{"compound": "SrEuCuO₄", "space_group": "I4mm", "method": "MACE-MPA-0 (machine-learned potential)", "minimum optical phonon frequency ω_min at the Γ point (imaginary modes negative) [cm⁻¹]": 76.76}
{"compound": "Mg2ZnO3", "space_group": "Immm", "system": "+2% biaxial strain in the (010) plane, other dimensions held", "method": "PBE", "ε(0)": 19.4}
{"compound": "Ga₂AlAs₃", "space_group": "P4̄m2", "method": "r2SCAN0", "theoretical band gap Eg [eV]": 2.60}
{"compound": "δ-NbN", "system": "on the lattice of HfN", "method": "PBE", "remark": "without LO-TO splitting", "ω_max(Γ) [cm⁻¹]": 271}
{"compound": "W₂SeTe₃", "space_group": "P3m1", "system": "+3.6% biaxial strain in the (0001) plane", "method": "optB88-vdW", "strain energy [meV/atom]": 31.40, "average in-plane stress (σxx + σyy)/2 (tensile > 0) [GPa]": 5.168}
{"compound": "CaPbZr₂O₆", "space_group": "P4/mmm", "method": "SevenNet-l3i5 (machine-learned potential)", "remark": "without LO-TO splitting", "ω_max(Γ) [cm⁻¹]": 757}
{"compound": "Fe₇Co", "space_group": "Pmmm", "method": "PBE", "remark": "doubtful", "net magnetic moment μ [μB per atom]": 0.38}
{"compound": "SnMgO₂", "system": "nanosheet, +1.5% uniaxial strain along a shortest lattice vector", "method": "PET-OMat-S+D3(BJ) (machine-learned potential)", "strain energy [meV/atom]": 1.066, "uniaxial membrane stress (negative in compression) [N/m]": 0.579}
{"compound": "CsAuSe", "space_group": "Cmcm", "system": "+2.25% biaxial strain in the (001) plane", "method": "PBE+SOC", "theoretical Eg (direct) [eV]": 1.837}
{"compound": "cubic CsPbBr₃", "space_group": "Pm3̄m", "system": "+2.4% uniaxial strain along [110]", "experiment": "unstrained CsPbBr3 (Pnma): hole mass 0.24 m_e (single crystal, angle-resolved photoelectron spectroscopy)", "method": "PBE", "hole effective mass mh* harmonically averaged over directions [m0]": 0.185, "strain energy [meV/atom]": 1.120, "longitudinal stress in uniaxial tension (+) or compression (−) [GPa]": 0.350}
{"compound": "GaAlP₂", "space_group": "P3m1", "method": "PBE", "remark": "doubtful", "electron effective mass [m0]": 0.15}
{"compound": "ScMo₂Cr", "space_group": "P2/m", "system": "-2% biaxial strain in the (100) plane", "method": "PBEsol", "mean density of states in a window of roughly ±0.2 eV centred on EF [states/eV per atom]": 1.063, "Fermi-surface average of vF [10⁵ m/s]": 3.517, "strain energy [meV/atom]": 9.362, "average in-plane stress (σxx + σyy)/2 (tensile > 0) [GPa]": -4.880}
{"compound": "HfSnO₄", "space_group": "P4̄m2", "method": "PBEsol", "electron effective mass [m0]": 0.29}
{"compound": "PbSb", "space_group": "P4/mmm", "method": "r2SCAN", "cell parameter a [Å]": 3.129, "length of lattice vector c [Å]": 6.411, "mass density [g/cm3]": 8.700, "average nearest-neighbor distance [Å]": 3.129}
{"compound": "TiO₂-II", "system": "+1% uniaxial strain along [001], other dimensions held", "method": "LDA", "average nearest-neighbor distance [Å]": 1.869, "smallest first-neighbour distance of oxygen [Å]": 1.869, "maximum distance from O to its first-shell neighbors [Å]": 2.057}
{"compound": "stage-1 RbC₈", "system": "-0.75% uniaxial strain along [010]", "method": "PBE", "remark": "doubtful", "mean density of states in a window of roughly ±0.4 eV centred on EF [states/eV per atom]": 0.190}
{"compound": "NbW₃CN₃", "space_group": "Cm", "method": "MACE-MPA-0 (machine-learned potential)", "mean atomic volume [Å^3/atom]": 10.2}
{"compound": "SnHgS₂", "space_group": "P6̄m2", "method": "HSE06", "theoretical band gap Eg [eV]": 0.77}
{"compound": "Zn3HgTe4", "space_group": "P-43m", "system": "P-42m order", "method": "PBEsol", "mean atomic volume [Å^3/atom]": 29.5}
{"compound": "La2ScFeO6", "space_group": "P4/mmm", "method": "PBE", "remark": "doubtful", "net magnetic moment μ [μB per atom]": 0.23}
{"compound": "SnNb₃Ge₄", "space_group": "Pmm2", "method": "MACE-MPA-0 (machine-learned potential)", "remark": "without LO-TO splitting", "ω_max(Γ) [cm⁻¹]": 200}
{"compound": "Ta₄OsFe₂Ir", "space_group": "R3̄m", "system": "-1.2% uniaxial strain along [0001]", "method": "r2SCAN", "mean atomic volume [Å^3/atom]": 15.4}
{"compound": "CaF2-type NiSi₂", "system": "at 16 GPa", "method": "LDA", "theoretical band gap Eg [eV]": 0.00}
{"compound": "RuCuAl", "space_group": "P3m1", "system": "at 9 GPa", "method": "LAK", "mean density of states in a window of roughly ±0.2 eV centred on EF [states/eV per atom]": 0.691, "Fermi-surface average of vF [10⁵ m/s]": 3.123}
{"compound": "Li2TaNbO6", "space_group": "P4/m", "system": "at 20 GPa", "method": "GW (G0W0 from PBE)", "theoretical Eg (direct) [eV]": 3.300}
{"compound": "Ba₂TiZrO₆", "space_group": "P4/mmm", "method": "SevenNet-l3i5 (machine-learned potential)", "mean atomic volume [Å^3/atom]": 14.3}
{"compound": "TiSSe", "system": "nanosheet, -1.5% uniaxial strain in its plane, at right angles to a shortest lattice vector", "method": "GFN1-xTB (tight binding)", "remark": "doubtful: so small a gap may close between the k-points", "theoretical band gap Eg [eV]": 0.02}
{"compound": "PbSnSbH", "space_group": "Amm2", "method": "SCAN", "theoretical band gap Eg [eV]": 0.00}
{"compound": "Cu3PBi", "space_group": "P-6m2", "method": "revTPSS", "mean density of states in a window of roughly ±0.2 eV centred on EF [states/eV per atom]": 0.498}
{"compound": "Y3Si6N11", "space_group": "P4bm", "method": "GFN1-xTB (tight binding)", "mean atomic volume [Å^3/atom]": 12.9}
{"compound": "ZrS₂", "system": "nanosheet", "method": "PBE", "mean 2D Young's modulus [N/m]": 75.95}
{"compound": "CdFeOS", "space_group": "R3m", "system": "-1% uniaxial strain along [0001]", "method": "PBEsol", "remark": "doubtful: the average over energy may be far from the value at the Fermi level itself, and can even change the other way", "mean density of states in a window of roughly ±0.2 eV centred on EF [states/eV per atom]": 0.698}